DFT results

compound	space group	case	method	remark	result	measured
Zr3C2N	-	(10-10) film, about 8 Å thick ({211} on the underlying cubic axes), with B for the outermost C	HSE	-	N(E) within ~0.2 eV of EF 0.407 states/eV per atom	-
Ga2PAs	Pmc21	-	GGA-PBEsol	-	electron effective mass m* 0.15 m0	-
ZrMn2Pd9	P4/mmm	neutral palladium vacancy (V_Pd) (site 3 of 4), 24-atom host supercell	GGA-PBEsol	-	average nearest-neighbor outward relaxation at the defect site -0.038 Å; maximum host-atom displacement Δr_max 0.066 Å	-
In4P3Sb	R3m	(11-20)-oriented surface, 4.3 Å slab	r²SCAN	-	γ_surf 0.5 J m-2	-
Pd7Ag2	P-31m	(10-11) surface, 10.6 Å film	HSE	-	work function φ 4.7 eV	-
CuSe2Br	P2_1/c	arsenic replacing selenium (As_Se) (site 1 of 2), 1/16 substitution	r²SCAN+D3(BJ)	-	lattice parameter a 7.883 Å; b 4.758 Å; c-axis length 11.85 Å; average nearest-neighbor distance at the 3-coordinate dopant site 2.397 Å; relative change in mean atomic volume -0.900 %	-
cadmium silicon phosphide chalcopyrite	-	-	HSE	-	lattice parameter a 5.694 Å; c-axis length 10.49 Å	a = 5.678 Å
CaYPt2	Fm-3m	Al substituting for Pt, 1 in 16	GGA-PBEsol	doubtful	substitutional energy 1.8 eV	-
Pd2MnTe4	I4_1/amd	selenium replacing tellurium (Se_Te), 1/16 substitution	HSE	-	N(E) within ~0.4 eV of EF 0.484 states/eV per atom; spin polarisation in the vicinity of the Fermi level -12.72 %; total spin moment per cell 13.53 μ_B; maximum site-projected spin moment 4.079 μ_B	-
Co2AgNi6Cu6	Fmm2	-	MACE-MPA-0 (machine-learned potential)	-	speed of sound (shear waves, polycrystal) 2.668 km/s; ΘD (elastic) 390.5 K	-
Hf2VSnS8	P2/m	-	optPBE-vdW	-	maximum site-projected spin moment 1.037 μ_B	-
V3C	Cmcm	-	LDA	-	N(E) within ~0.2 eV of EF 0.550 states/eV per atom	-
Co3Si	P6_3/mmc	titanium replacing cobalt (Ti_Co), 1/18 substitution	TM	doubtful: it includes the strain energy of another functional's geometry	substitutional energy -0.7 eV	-
TaNb9	P4/mmm	(101)-oriented surface, 12.8 Å slab	HSE	-	work function φ 3.6 eV	-
sillimanite (Al2SiO5)	-	germanium replacing aluminum (Ge_Al) (6-fold site), 1/8 substitution	WC	-	calculated widest DOS gap near the Fermi level EF 2.851 eV; calculated energy of the lowest unoccupied state relative to the highest occupied state 0.000 eV	undoped Al2SiO5 (Pnma): band gap 9.1 eV (single crystal, XPS valence edge plus core-level electron energy loss onset)
Sc6CuAuAl4	I4/mmm	-	GGA-PBEsol	-	speed of sound (shear waves, polycrystal) 2.950 km/s; ΘD (elastic) 370.7 K	-
fluorite-type PtSn2	-	(110)-oriented surface, 11.4 Å slab	HSE12s+SOC	-	calculated Eg 0.0 eV	-
Ba4SbI5	C2/m	(100)-oriented surface, 10.1 Å slab	r²SCAN	-	nearest-neighbor distance averaged over all atoms 3.445 Å; slab thickness d between the centres of the outermost atoms 7.181 Å; shortest nearest-neighbor distance 3.354 Å	-
AuCu7Sn8	P-3m1	-	HSE12s	-	N(E) within ~0.4 eV of EF 0.280 states/eV per atom	-
PdSe2	Pa-3	Ge substituting for Pd, 1 in 8	r²SCAN+SOC	doubtful: it includes the strain energy of another functional's geometry	substitutional energy 1.1 eV	-
Zn7S4Se3	Cm	neutral sulfur vacancy (V_S) (site 1 of 4), 28-atom host supercell, chemical potentials taken from the elemental phases	r²SCAN	-	defect formation energy 4.1 eV	-
NbAu2	Cmcm	(001)-oriented surface, 12.0 Å slab	SOGGA	doubtful: it includes the strain energy of another functional's geometry	γ_surf 1.4 J m-2	-
CdZnSeTe	Cc	(010)-oriented surface, 4.3 Å slab	GGA-PBEsol	-	valence band maximum below the vacuum level 5.6 eV	-
ScRuIn	I4mm	-	HSE	-	calculated minimum direct band gap 1.155 eV	-